First-principles data

MnZnO2 (space group No. 115) by DFT (LDA) → calculated band gap 0.00 eV
Mg3AuGa3Ge2 (space group No. 189) by hybrid DFT (HSE06) → calculated band gap 0.00 eV
PtCoNi2Si2 (space group P4mm) by hybrid DFT (HSE06) → calculated band gap 0.00 eV
Al5P3Sb2 (space group R3m) by hybrid DFT (HSE06) → calculated band gap 0.77 eV
GaSbO4 (space group No. 14) by r2SCAN+D3(BJ) → calculated band gap 2.05 eV
Li3BrICl (space group No. 9), -1.5% (100) biaxial strain by r2SCANh → calculated band gap 5.65 eV
VMo (space group No. 65) by HISS → calculated band gap 0.00 eV
Rb2MnI5Br (space group I4mm) by DFT (LDA) → calculated band gap 0.00 eV
Cu2ZrP2 (space group No. 164), constrained to the Cu2ZrAs2 lattice by LAK → calculated band gap 0.00 eV
RbPt2Se3 (space group No. 166) by hybrid DFT (HSE06) → calculated band gap 1.79 eV
RbNaO (space group No. 166) by DFT (LDA) → calculated band gap 0.81 eV
tetradymite (Bi2Te2S) (space group No. 166), applied [1-100]–[0001] shear of +1.12% by GW (G0W0@HSE06) → calculated band gap 0.77 eV [experiment: unstrained Bi2Te2S (R-3m): band gap = 0.22 eV (polycrystal, from the Seebeck coefficient against temperature)]
Cs2Na3LiF6 (space group C2) by HISS → calculated band gap 9.18 eV
CaS3 (space group No. 113) by DFT (r2SCAN) → calculated band gap 1.88 eV
Nb2CP2 (space group No. 12) by vdW-DF-cx → calculated band gap 0.00 eV
AgLa2C3O9F (space group P-6m2) by DFT (PBEsol) → calculated band gap 2.82 eV
Nb4Co5Ir3 (space group No. 10) by hybrid DFT (HSE06) → calculated band gap 0.00 eV
CaCuTeF (space group No. 129), +0.75% (001) biaxial strain by hybrid DFT (HSE06) → calculated band gap 2.63 eV
SnCu (space group No. 63) by TPSS → calculated band gap 0.00 eV
SrGaAlTeSe3 (space group No. 39) by HISS → calculated band gap 2.69 eV
SrAg2Y (space group No. 225) by DFT (LDA) → calculated band gap 0.00 eV
LaScTa2O8 (space group C2), -1% biaxial strain in the (100) plane by RS-DDH → calculated band gap 5.81 eV
CsYZnSe3 (space group No. 63) by DFT (LDA) → calculated band gap 1.95 eV [experiment: optical gap = 2.29 eV (orthorhombic, (001) face)]
MgCd2HgSSe3 (space group Pm) by GW (G0W0@r2SCAN) → calculated band gap 1.50 eV